Calculated properties

According to PBEsol, a gallium-for-indium substitution in InCu3Sr2Ge4 (P-4m2, tetragonal) (1 of 4 replaced) has a density of states within about 0.4 eV of the Fermi level of 0.316 states/eV per atom.
At the r²SCAN level, Ba3CaIr2O9 (P-3m1) shows a lattice constant a of 5.826 Å and a lattice constant c of 7.164 Å. Experimentally, it has a = 5.83, c = 7.166 Å (polycrystal, powder X-ray diffraction).